1. BaIrCu in C2/m, (100) surface, 5.3 Å film: r2SCAN+SOC D(E) averaged from about 0.2 eV below to about 0.2 eV above E_F 0.335 states/eV per atom
2. hexagonal Pd2Ni12Ge7 in P-6, neutral Ni-on-Ge antisite (site 1 of 3), 42-atom simulation cell: PBEsol D(E) averaged from about 0.4 eV below to about 0.4 eV above E_F 0.661 states/eV per atom, spin polarisation near the Fermi level -8.74 %, net magnetic moment of the simulation cell (spin only) 1.597 μ_B, largest local spin magnetic moment μ_spin 0.606 μ_B
3. monoclinic YSc3Al4N8 in Cm, neutral Sc-site vacancy (site 3 of 3), 64-atom simulation cell: r2SCAN mean outward displacement of first-shell atoms from the defect site 0.110 angstrom, maximum change in position of a host atom 0.222 angstrom
4. trigonal GaAl3As3Sb in P3m1, (11-20) surface plane, film thickness 10.2 Å: r2SCAN calculated energy gap 1.39 eV
5. tetragonal Y3ScAl4 in P4/mmm, (110) surface plane, film thickness 12.4 Å: mBEEF (remark: doubtful: it includes the strain energy of another functional's geometry) surface energy σ 1.11 J/m²
6. hexagonal Fe3Pt in P63/mmc, (0001) surface plane, film thickness 19.2 Å: SevenNet-0 (machine-learned potential) surface energy σ 1.37 J/m²
7. rhombohedral Mg2Pb3S3Se2 in R3m: AM05 conduction-band effective mass 0.29 m0
8. Mg2SiO4 in Fd-3m, Mo substituting for Mg, 1 in 16: PBEsol net magnetic moment of the simulation cell (spin only) 2 μ_B, largest local spin magnetic moment μ_spin 1.255 μ_B
9. orthorhombic Hf2ZrCN2 in Immm: PET-OMat-S (machine-learned potential) compression modulus 241 GPa
10. hexagonal Sc6IrSb2 in P-62m: PBEsol elastic stiffness c33 116.1 GPa, elastic stiffness c44 58.66 GPa, Poisson's ratio ν_H in the Hill approximation 0.299, speed of sound (longitudinal, polycrystalline) 4.786 km/s, transverse acoustic velocity v_T in polycrystalline form 2.562 km/s, Debye temperature Θ_D from the average sound velocity 305.8 K
11. alpha-Ti3C2Si, Mg substituting for Si, on 1 of 8 sublattice sites: BEEF-vdW D(E) averaged from about 0.4 eV below to about 0.4 eV above E_F 0.341 states/eV per atom
12. cubic perovskite lead metagermanate: vdW-DF calculated energy gap 0.00 eV [lab value: PbGeO3 (phase not stated): optical gap 3.94 eV (powder, nanostructure, flower-like microstructures of nanorods 100-300 nm wide, optical absorption edge)]
13. Fe2Zr3Si4, thin film exposing the (010) face, thickness ≈ 8 Å, indices referred to the ordered cell, Co substituted for the outermost Fe: r2SCAN (remark: doubtful) vacuum work function 4.39 eV
14. tetragonal Ru2CuAl3 in P4/mmm, (110) surface plane, film thickness 8.6 Å: HSE06 (remark: doubtful: it includes the strain energy of another functional's geometry) surface energy σ 2.13 J/m²
15. orthorhombic Cs2HgClBr3 in Immm, (100) surface plane, film thickness 13.6 Å: HISS+SOC calculated energy gap 2.40 eV
16. orthorhombic TlCdZrF7 in Cmcm: RS-DDH calculated widest gap in the density of states around E_F 8.237 eV, calculated energy gap between occupied and unoccupied states 8.237 eV
17. calcium ruthenium trioxide (CaRuO3), thin film exposing the (001) face, ~8 Å thick: HSE06 calculated energy gap 0.00 eV
18. TaW3Mo4 in Pmmm, Re substituting for W (site 2 of 2), 1 in 12: r2SCAN+SOC substitutional energy 0.01 eV
19. A15 Mo3Sn in Pm-3n: optB86b-vdW D(E) averaged from about 0.4 eV below to about 0.4 eV above E_F 0.592 states/eV per atom
20. orthorhombic Au3Cu in Pmmn: r2SCAN lattice parameter a 4.682 angstrom, unit cell dimension b 5.603 angstrom, unit-cell parameter c 4.929 angstrom
21. tetragonal SiS2 in I-42d: AM05 (remark: doubtful: it includes the strain energy of another functional's geometry) formation energy per atom -0.61 eV per atom [lab value: SiS2 (Ibam): formation enthalpy -250 kJ/mol (298 K, thermochemical tables)]
22. rhombohedral MgBiO3 in R3, Pb substituting for Bi (site 1 of 2), 25% Pb substitution: HISS (remark: doubtful) calculated widest gap in the density of states around E_F 1.208 eV
23. monoclinic SnGe3O8 in C2, Sb substituting for Ge (site 2 of 2), on 1 of 6 sublattice sites: PBEsol+D3(BJ) net magnetic moment of the simulation cell (spin only) 0.995 μ_B, largest local spin magnetic moment μ_spin 0.208 μ_B
24. AgCuSb in P4/nmm, Si substituting for Sb, 1 in 8: HSE06 D(E) averaged from about 0.4 eV below to about 0.4 eV above E_F 0.270 states/eV per atom
25. trigonal Mg2HfPt3 in P-3m1: SevenNet-l3i5 (machine-learned potential) (remark: without LO-TO splitting) highest Γ-point phonon frequency 286 cm-1
26. orthorhombic Be2Cu4Sn2PS7 in Ima2, middle dopant–dopant configuration: HSE06 calculated energy gap between occupied and unoccupied states 0.000 eV
27. monoclinic SrSbS2I in P21/m, (010) surface plane, film thickness 10.5 Å: HSE06 EA 3.17 eV
28. monoclinic Ni5O8 in C2/m, (100) surface plane, film thickness 4.5 Å: vdW-DF2 (remark: not the ground state; doubtful: it includes the strain energy of another functional's geometry) surface energy σ 0.84 J/m²
29. rhombohedral InGaAl2O6 in R3m, Ge substituting for Ga, on 1 of 4 sublattice sites: r2SCAN substitutional energy 2.74 eV
30. orthorhombic Fe4Co in Fmmm, (010) surface plane, film thickness 7.9 Å: PBEsol D(E) averaged from about 0.2 eV below to about 0.2 eV above E_F 1.073 states/eV per atom, spin polarisation near the Fermi level -14.17 %, largest local spin magnetic moment μ_spin 2.708 μ_B
31. Zr3As2, thin film exposing the (001) face, about 10 Å thick, with titanium in place of the outermost zirconium: PBEsol nearest-neighbor distance averaged over all atoms 2.655 angstrom, out-of-plane distance between the outermost atoms 8.750 angstrom, separation between a replacement atom and the closest atom in the rest of the thin film 2.572 angstrom
32. monoclinic Zn4SeTeS2 in Cm: Stillinger-Weber (force field) transverse acoustic velocity v_T in polycrystalline form 2.709 km/s, Debye temperature Θ_D from the average sound velocity 318.0 K